First-principles data

Formula, Symmetry, Functional, Volume [Å³/atom], measured
orthorhombic VIr, -, PBEsol, 13.4, volume = 13.67 Å³/atom (diffraction)
Ga2PSb, "Cm, no. 8", HSE06, 24.3, -